Ba2CN2Br2 (C2/m), -1% biaxial strain in the (001) plane
functional: DFT (r2SCAN)
remark: without LO-TO splitting
highest zone-center phonon frequency: 2005 cm⁻¹

Ba2MnZn2P2O2 (I4/mmm)
functional: optB88-vdW
net magnetic moment: 0.50 μB per atom

Pb6MgSe7 (I4/mmm, tetragonal)
functional: DFT (r2SCAN)
lowest optical phonon at the zone centre (negative if imaginary): -105.8 cm⁻¹

MgPdO3 (R-3)
functional: DFT (PBEsol)
elastic constant C33: 222.1 GPa
elastic constant C44: 82.49 GPa
Poisson's ratio (Hill average): 0.308
longitudinal speed of sound in a polycrystal: 6.893 km/s
transverse speed of sound in a polycrystal: 3.634 km/s
elastic Debye temperature: 552.9 K

ZrNbCN (Pmma, orthorhombic)
functional: DFT (PBEsol)
elastic Debye temperature: 669.8 K

Sr2AgAu3Al6 (P-6m2, hexagonal)
functional: PET-OMAD-S (machine-learned potential)
shear modulus (Hill average): 43.57 GPa
Young's modulus (Hill average): 110.8 GPa
highest zone-centre vibration of the computed cell: 361.0 cm⁻¹
energy of mixing from SrAg2Al3 and SrAu2Al3 in the P6/mmm structure: -1.327 meV/atom
Poisson's ratio (Hill average): 0.271
longitudinal speed of sound in a polycrystal: 4.344 km/s

Mg3Sc6Hf2Ti (Cmmm, orthorhombic)
functional: DFT (PBEsol)
remark: doubtful: it relaxed to a cell whose proportions differ from the given one's by over 8%
calculated band gap: 0.00 eV

delafossite CuAlO2 (R-3m)
functional: r2SCAN+D4
static dielectric constant: 9.0
experimental value: static permittivity = 5.5 (single crystal, along c, polarized infrared reflectance)

Ta2TiSi3C6 (P3m1, trigonal)
functional: TM
volume: 12.0 Å³ per atom

ordered NaInTe0.5Se1.5 (C2, monoclinic), lattice parameters set to Ag2In2TeSe3 values
functional: DFT (r2SCAN)
lowest optical phonon at the zone centre (negative if imaginary): 22.01 cm⁻¹

Cs2Cu2Cl2IBr (Amm2), +3% uniaxial strain along [001]
functional: hybrid DFT (HSE06)
longest distance from Cs to its first shell of neighbours: 3.521 Å
mean transverse strain: -0.964 %

NbAs2 (C2/m, monoclinic), biaxially strained by -1.5% in the (100) plane
functional: DFT (r2SCAN)
remark: without LO-TO splitting
highest zone-center phonon frequency: 297 cm⁻¹
experimental value: unstrained NbAs2 (monoclinic, C2/m): highest zone-centre phonon = 300 cm⁻¹ (single crystal, 10 K, polarized Raman scattering)

Cu3Ni (P6_3/mmc, hexagonal)
functional: DFT (r2SCAN)
formation energy: 0.04 eV per atom

NiGaAl (F-43m, cubic), lattice parameters set to CuGaAl values
functional: SevenNet-0 (machine-learned potential)
remark: without LO-TO splitting
highest zone-center phonon frequency: 199 cm⁻¹

ZnNiO2 (Pmmm)
functional: SevenNet-0 (machine-learned potential)
bulk modulus: 179 GPa

Ir2Si (I4/mmm, tetragonal), lattice parameters set to Pt2Si values
functional: MS-B86bl
calculated band gap: 0.00 eV